Benchmark for CsOsC3O3Cl3 (P21/c)

Volume: calculated: r²SCAN 23.79 Å³/atom | experiment: 22.81 Å³/atom (diffraction)